DFT results

[PET-OMat-S (machine-learned potential)] HfNTi (Pm): shear modulus (Hill average) = 117.5 GPa, Young's modulus (Hill average) = 292.7 GPa, Poisson's ratio (Hill average) = 0.246, longitudinal speed of sound in a polycrystal = 6.053 km/s, transverse speed of sound in a polycrystal = 3.514 km/s, elastic Debye temperature = 481.8 K
[SevenNet-0 (machine-learned potential)] Te-I (remark: doubtful: it relaxed to a cell whose proportions differ from the given one's by over 8%): shear modulus (Hill average) = 7.77 GPa, Young's modulus (Hill average) = 22.18 GPa, elastic constant C11 = 59.05 GPa, elastic constant C12 = 44.50 GPa, elastic constant C13 = 46.52 GPa, elastic constant C33 = 59.07 GPa [experiment: shear modulus 15.7 GPa (A8), Young's modulus 41 GPa, C11 34.4 GPa (trigonal, single crystal, 298 K), C12 8.45 GPa (single crystal), C13 24.9 GPa (single crystal), C33 72.2 GPa (trigonal, adiabatic)]